DFT results

We ran PET-MAD-S 1.6 (machine-learned potential) on Cd1 Hg1 S2 in #156 (+1.6% equibiaxial strain in (10-10)) and found that its lowest optical phonon at the zone centre (negative if imaginary) is 31.60 cm⁻¹. We ran r²SCAN on Mo1 O6 W1 in #74 (sheared by +1.8% between the [010] and [001] axes) and found that its energy relative to the unstrained cell is 0.766 meV/atom and its shear stress is 0.962 GPa. When Ge1 Ni1 Pd1 Si1 in #31 (+4.5% equibiaxial strain in (001)) is calculated with GGA-PBE, the volume is 15.0 Å³ per atom. We ran r²SCAN on 2H delafossite copper aluminum dioxide (-3.6% (0001) biaxial strain, out-of-plane dimension fixed) and found that its energy relative to the unstrained cell is 35.05 meV/atom and its mean in-plane stress, positive in tension is -17.10 GPa. When Cr2 Nb4 O13 Rb2 in #12 is calculated with PBE+U, the volume is 15.3 Å³ per atom. We ran GGA-PBEsol on PbTi2SnO6 in P4mm (+1.5% biaxial strain in the (110) plane, other dimensions held) and found that its hole mass (harmonic mean over directions) is 0.495 m_e, its energy relative to the unstrained cell is 2.792 meV/atom and its mean in-plane stress, positive in tension is 2.626 GPa. When CuAlSiSe4 in I-4 (+3% biaxial strain in the (001) plane) is calculated with PET-OMat-S (machine-learned potential), the lowest optical phonon at the zone centre (negative if imaginary) is 67.71 cm⁻¹. We ran r²SCAN on Mo5 Ta3 in #47 (-1.5% equibiaxial strain in (010)) and found that its longest distance from Ta to its first shell of neighbours is 3.250 Å and its strain normal to the (010) plane is 1.510 %. When molybdenum sulfoselenide (MoSeS) in #12 (+2% equibiaxial strain in (100)) is calculated with GFN1-xTB (tight binding) (remark: doubtful: it relaxed to a cell whose proportions differ from the given one's by over 8%), the energy relative to the unstrained cell is 7.830 meV/atom and the mean in-plane stress, positive in tension is 3.181 GPa. When CsCl-type AlRu is calculated with GGA-PBEsol, the density of states within about 0.2 eV of the Fermi level is 0.796 states/eV per atom, the mean Fermi velocity is 5.547 10⁵ m/s, the shear modulus (Hill average) is 114.8 GPa, the Young's modulus (Hill average) is 293.2 GPa, the elastic constant C11 is 338.0 GPa and the elastic constant C12 is 159.5 GPa. Experimentally, AlRu (Pm-3m) has a shear modulus of 106 GPa (polycrystal, experimental column of Table 8) and a Young's modulus of 267 GPa (B2). We ran PET-OMat-S (machine-learned potential) on C1 Si14 Sn1 in #111 (remark: without LO-TO splitting) and found that its highest zone-center phonon frequency is 610 cm⁻¹. When Ir2 Ni1 Pt1 Si4 in #6 (-1% equibiaxial strain in (001)) is calculated with GGA-PBEsol, the longest distance from Si to its first shell of neighbours is 2.767 Å and the strain normal to the (001) plane is 0.915 %. When MnFeCo6 in P4/mmm (+1.6% biaxial strain in the (110) plane, other dimensions held) is calculated with GGA-PBEsol (remark: doubtful), the net magnetic moment is 0.95 μB per atom. We ran WC on face-centered cubic gold and found that its density of states within about 0.2 eV of the Fermi level is 0.288 states/eV per atom, its mean Fermi velocity is 13.26 10⁵ m/s, its Drude plasma energy (mean over directions) is 8.870 eV and its resistivity times mean free path, ρλ (mean over directions) is 8.431 10⁻¹⁶ Ω m². Measurements on Au (Fm-3m) find a plasma energy of 9 eV (Drude, interband term separate). We ran GGA-PBEsol on sarcopside-type Ni₃P₂O₈ (+1% strain applied along the [010] axis) and found that its longest distance from Ni to its first shell of neighbours is 2.149 Å and its mean transverse strain is -0.281 %. We ran LDA+U on rhodochrosite (MnCO3) in R-3c and found that its hole mass (harmonic mean over directions) is 2.117 m_e and its largest spin moment on one atom is 4.592 μB. In experiments on MnCO3 (R-3c), the ordered moment is 5 μB (calcite, for Mn).